crystal	symmetry	case	functional	remark	result	lab value
Al2InGaTeSe3	-	free-standing 2D crystal, in-plane εxx = εyy = +1%	PBE0@PBE	doubtful	conduction band minimum below the vacuum level 3.34 eV	-
Ge2P2Te	-	free-standing 2D crystal, in-plane εxx = εyy = -1.2%	r²SCAN+D3(BJ)	-	computed bandgap 0.00 eV	-
Ga3NO3	#176	-0.5% equibiaxial strain in (0001)	HSE06@PBE	-	computed bandgap 1.50 eV	-
SrCaRu2O6	I-42m	-2.4% biaxial strain in the (001) plane	DFT (PBE)	-	perpendicular strain ε⊥ along the (001) normal 1.934 %	-
Ta3WC2	P-3m1	P-3m1 order with 25% unlike pairs	r2SCAN meta-GGA	-	E_form -0.55 eV per atom	-
AlB2N3	Cmc21	+2.4% shear strain between [010] and [001]	HSE06+D3(BJ)	-	computed direct band gap 5.775 eV	-
Sn2BiTaO6	#123	-	MACE-MPA-0 (machine-learned potential)	-	min. optical phonon freq. at Γ (imag. as negative) -247.1 cm⁻¹	-
Al2O3	#148	-4.5% equibiaxial strain in (0001), other strain components zero	DFT (PBE)	-	elastic strain energy 74.08 meV/atom; half-trace of the in-plane stress tensor (compression negative) -30.97 GPa	-
PtBi2	P31m	-1.5% biaxial strain in the (0001) plane	r2SCAN meta-GGA	-	perpendicular strain ε⊥ along the (0001) normal 2.136 %	-
rock-salt PbTe	#225	-	r2SCAN meta-GGA	-	mean atomic volume 34.9 Å³ per atom	volume = 33.61 Å³/atom (298 K, diffraction)
WMoS3Se	Cm	-	GFN1-xTB (tight binding)	doubtful: it relaxed to a cell whose proportions differ from the given one's by over 8%	average electron effective mass 0.84 mₑ	-
tetragonal ZrO2	-	-	DFT (PBE)	-	mean atomic volume 11.6 Å³ per atom	volume = 11.13 Å³/atom (diffraction)
TiReS2Se2	#187	-2.25% equibiaxial strain in (0001)	LAK	doubtful	largest single-site spin moment (m_max) 0.768 μ_B	-
GeSSe	-	sheet, +1.2% uniaxial strain in its plane, at right angles to a shortest lattice vector	r2SCAN meta-GGA	doubtful	conduction band minimum below the vacuum level 5.62 eV	-
InGa2P3	Cmc21	-	DFT (PBE)	-	longest Ga bond length in the first coordination shell 2.415 Å	-
Ta2WRu	#123	uniaxially strained by +3% along [110]	r2SCAN meta-GGA	without LO-TO splitting	highest optical phonon frequency at Γ 214 cm⁻¹	-
Hf2TiS6	#164	-0.8% equibiaxial strain in (0001)	PBE+D3(BJ)	-	computed bandgap 0.26 eV	-
NbPBr	#187	-0.5% equibiaxial strain in (0001)	DFT-LDA	-	computed bandgap 0.00 eV	-
MoAl2	#141	-1% equibiaxial strain in (001)	DFT (PBEsol)	-	mean density of states in a window of roughly ±0.4 eV centred on EF 0.783 states/eV per atom	-
ZnZr2	I4/mmm	on the lattice of AuZr2	PW91	-	mean density of states in a window of roughly ±0.2 eV centred on EF 1.107 states/eV per atom; avg. Fermi velocity vF 3.145 10⁵ m/s	-
inverse perovskite La3InN	-	-	DFT (PBE)	-	mean density of states in a window of roughly ±0.2 eV centred on EF 0.503 states/eV per atom	-
MnFe2Ni	P4/mmm	-	DFT-LDA	doubtful	unit-cell edge length a 2.408 Å; c-axis lattice parameter 6.895 Å; calculated density 9.361 g/cm^3; average nearest-neighbor distance 2.398 Å; minimum first-shell coordination distance d_min of Mn 2.395 Å; longest Mn bond length in the first coordination shell 2.408 Å	-
TiO2	Fd-3m	-	Buckingham (force field)	-	relative energy E_rel (reference: P6222 structure) -13.90 meV/atom	-
Fe3Pd	#166	-	DFT-LDA	-	E_form 0.17 eV per atom	-